First-principles data

magnesium boron nitride (space group P4/mmm), (001) plane strained biaxially by +0.8% by DFT (r2SCAN) → atomic volume 10.8 Å³ per atom [experiment: unstrained Mg3BN3 (P63/mmc): volume 12.46 Å³/atom (diffraction)]
Fe2CoIr6 (space group P-31m), +1.5% biaxial strain in the (0001) plane by DFT (r2SCAN) → atomic volume 13.8 Å³ per atom
Hg3Zn2Te5 (space group I-4m2) by BLYP → atomic volume 37.1 Å³ per atom
RhIr₂V (space group P4/mmm), (110) plane strained biaxially by -1% by DFT-LDA → atomic volume 13.1 Å³ per atom